DFT results

1. rock salt CaTe [Fm-3m]: DFT-LDA mean atomic volume 30.2 Å^3/atom [lab value: volume = 31.93 Å³/atom (diffraction)]
2. BaSnO3 [Cmcm]: rigid-ion Morse (force field) mean atomic volume 14.7 Å^3/atom [lab value: BaSnO3 (Pm-3m): volume = 13.87 Å³/atom (diffraction)]
3. PtAlSi [P4/nmm]: GGA-PBEsol mean atomic volume 16.3 Å^3/atom
4. trigonal HfZrSe3Te [P3m1]: r²SCAN+D3(BJ) DOS near E_F (about ±0.2 eV) 0.150 states/eV per atom
5. rhombohedral In3Ga4P6As [R3m]: DSH computed min. direct gap 1.636 eV
6. rhombohedral TaW3Mo3Al [R3]: HSE (remark: doubtful: it includes the strain energy of another functional's geometry) ΔE_f 0.04 eV per atom
7. trigonal Ge3Si [P3m1]: r²SCAN mean atomic volume 22.0 Å^3/atom
8. MnP-type NiSi, +0.75% uniaxial deformation along [010]: rev-vdW-DF2 computed band gap 0.00 eV [lab value: unstrained NiSi (Pnma): band gap = 0 eV (metallic, no gap)]
9. tetragonal AgAlTe2 [P-4m2]: HSE θ_D from elastic constants 194.4 K
10. TiAs [P63/mmc], +1.5% uniaxial strain along [11-20]: GGA-PBEsol computed band gap 0.00 eV
11. orthorhombic RuPtAl2 [Pmmm]: optB88-vdW DOS near E_F (about ±0.2 eV) 0.216 states/eV per atom, mean magnitude of the group velocity on the Fermi surface 7.787 10⁵ m/s
12. Sn5Ge2Si3 [Imm2], -2.4% biaxial strain in the (100) plane: GGA-PBEsol lowest ω_opt(Γ) (< 0 if imaginary) 25.74 cm⁻¹